Crystal  Space group  Case  Functional  Result  lab value
hexagonal Mg2MoN2I  P-6m2  -  PBEsol  mass density 5.418 g/cm^3; mean nearest-neighbor separation 2.317 Å; lattice parameter a 3.064 Å; c-axis length 11.29 Å; mean bond length between the I site and its 2 nearest neighbours 3.064 Å  -
orthorhombic Ag6GaSb  Pmm2  under uniaxial strain of -0.75% in the [100] direction  r²SCAN  maximum distance from Ag to its first-shell neighbors 3.212 Å; average Poisson strain 0.310 %  -
TiMo2Si2C5  R3m  +1.5% uniaxial strain along [1-100]  PBE  mean atomic volume 12 Å^3/atom  -
tetragonal SnNb2CGe2  I-4m2  -  r²SCAN  mass density 6.241 g/cm^3; mean nearest-neighbor separation 2.361 Å; lattice parameter a 3.390 Å; c-axis length 21.39 Å; mean bond length between the Nb site and its 2 nearest neighbours 2.025 Å  -
orthorhombic CrWN2  Pmm2  under uniaxial strain of -1% in the [010] direction  PBEsol  electronic density of states near the Fermi level (within about 0.2 eV) 0.605 states/eV per atom; avg. Fermi velocity v_F 3.441 10⁵ m/s; E_strain 1.895 meV atom⁻¹; uniaxial tensile stress (negative in compression) -6.644 GPa  -
hcp elemental iron  P63/mmc  +0.5% equibiaxial strain in (0001)  MEAM (force field)  E_strain 0.523 meV atom⁻¹; mean in-plane stress (negative in compression) 1.381 GPa  -
Pd2Ni2GeSi  P-6m2  -  PBEsol  lattice parameter a 4.137 Å; c-axis length 5.195 Å; mass density 9.293 g/cm^3; mean nearest-neighbor separation 2.441 Å  -
orthorhombic antimony selenide iodide  Pnma  +2.4% equibiaxial strain in (100)  PBE+D3(BJ)  mean atomic volume 32 Å^3/atom  unstrained SbSeI (Pnma): volume = 31.15 Å³/atom (diffraction)